Task: estimate the DFT (r2SCAN) result for rhombohedral Sr$_2$CuO$_2$Br (space group R$\bar{3}$m).
Answer: bulk modulus B$_0$ 53 GPa

Task: estimate the DFT (r2SCAN) result for trigonal ordered Hf$_{0.5}$Zr$_{0.5}$O (space group P31m).
Answer: bulk modulus B$_0$ 217 GPa

Task: estimate the DFT (r2SCAN) result for RuB4S4 (space group P1).
Answer: bulk modulus B$_0$ 138 GPa

Task: estimate the DFT (r2SCAN) result for chalcopyrite copper aluminium disulphide.
Answer: bulk modulus B$_0$ 88 GPa
Experiment gives it a bulk modulus of 99 GPa (300 K, X-ray diffraction under pressure).

Q: What does DFT (r2SCAN) give for orthorhombic AcSi$_2$P$_2$N$_7$ (space group Pmn2$_1$)?
A: The bulk modulus B$_0$ is 99 GPa.

Q: What does DFT (r2SCAN) give for hexagonal Nb$_3$Os$_2$CuSn$_3$ (space group P$\bar{6}$2m)?
A: The bulk modulus B$_0$ is 189 GPa.

Task: estimate the DFT (r2SCAN) result for scheelite-type lithium scandium tetrafluoride.
Answer: bulk modulus B$_0$ 101 GPa

Q: What does DFT (r2SCAN) give for alpha-YSF (space group P4/nmm)?
A: The bulk modulus B$_0$ is 114 GPa.

Task: estimate the DFT (r2SCAN) result for Nd4O4Se3 (space group Amm2).
Answer: bulk modulus B$_0$ 88 GPa

Task: estimate the DFT (r2SCAN) result for Sc2AlF9 (space group P-3m1).
Answer: bulk modulus B$_0$ 109 GPa

Q: What does DFT (r2SCAN) give for chalcopyrite NaPN$_2$?
A: The bulk modulus B$_0$ is 143 GPa.

Task: estimate the DFT (r2SCAN) result for ZrTiN2 (space group R-3m).
Answer: bulk modulus B$_0$ 270 GPa

Q: What does DFT (r2SCAN) give for tetragonal RaAcGaO$_4$ (space group I4mm)?
A: The bulk modulus B$_0$ is 123 GPa.

Q: What does DFT (r2SCAN) give for Rh2S3 (space group Pbcn)?
A: The bulk modulus B$_0$ is 161 GPa.

Q: What does DFT (r2SCAN) give for tetragonal LiAl$_2$PN$_4$ (space group I$\bar{4}$2m)?
A: The bulk modulus B$_0$ is 188 GPa.

Task: estimate the DFT (r2SCAN) result for tetragonal Ca$_2$ZnSi$_2$O$_7$ (space group P$\bar{4}$2$_1$m).
Answer: bulk modulus B$_0$ 100 GPa